Simulation summary

[PET-MAD-S 1.6 (machine-learned potential)] GeSi3O8 (C2/m), +2% biaxial strain in the (010) plane: volume = 8.4 Å³ per atom
[PET-OMat-S (machine-learned potential)] quartz (silica) (No. 152), biaxial ε∥ = -1%, (0001) plane: volume = 13.1 Å³ per atom [expt.: unstrained SiO2 (P3221): volume 12.54 Å³/atom (diffraction)]
[PBE] Bi1 O14 Sb3 Sn4 (No. 166): volume = 13.8 Å³ per atom
[PBE] S4 Se3 Zn7 (No. 160), ordering with R3m symmetry, 29% of pairs unlike: volume = 21.5 Å³ per atom
[PBEsol] ordered Hf0.5Ti0.5O2 (No. 119), biaxial ε∥ = -1.6%, (001) plane: volume = 12.5 Å³ per atom
[SevenNet-0 (machine-learned potential)] La2Ti2O7 (Cmc21): volume = 13.1 Å³ per atom [expt.: La2Ti2O7 (P21): volume 12.65 Å³/atom (diffraction)]
[PBE] Al3BN4 (P-43m): volume = 9.4 Å³ per atom
[MACE-MPA-0 (machine-learned potential)] C3 Hf1 Mo1 Ta1 (No. 156): volume = 11.3 Å³ per atom
[r²SCAN+rVV10] rock-salt cesium fluoride, at a pressure of 3 GPa: volume = 24.3 Å³ per atom [expt.: CsF (Fm-3m) at ambient pressure: volume 27.11 Å³/atom (diffraction)]
[SevenNet-0+D3(BJ) (machine-learned potential)] ordered Ga2Sn0.5Si0.5O5 (No. 38): volume = 11.2 Å³ per atom
[CHGNet 0.3.0 (machine-learned potential)] A15 trimolybdenum silicide, biaxial ε∥ = -3%, (110) plane: volume = 14.7 Å³ per atom [expt.: unstrained Mo3Si (Pm-3n): volume 14.64 Å³/atom (diffraction)]
[PBE] C1 N2 Nb3 (No. 187), biaxial ε∥ = -3%, (0001) plane: volume = 10.6 Å³ per atom